Calculated properties

| crystal | symmetry | method | result | experiment |
|---|---|---|---|---|
| yellow thallous iodide | - | r²SCAN | volume per atom 40.2 Å3/atom | volume = 38.86 Å³/atom (diffraction) |
| cubic LiMgBe₄ | F4̄3m | r²SCAN | calculated band gap 0.00 eV | - |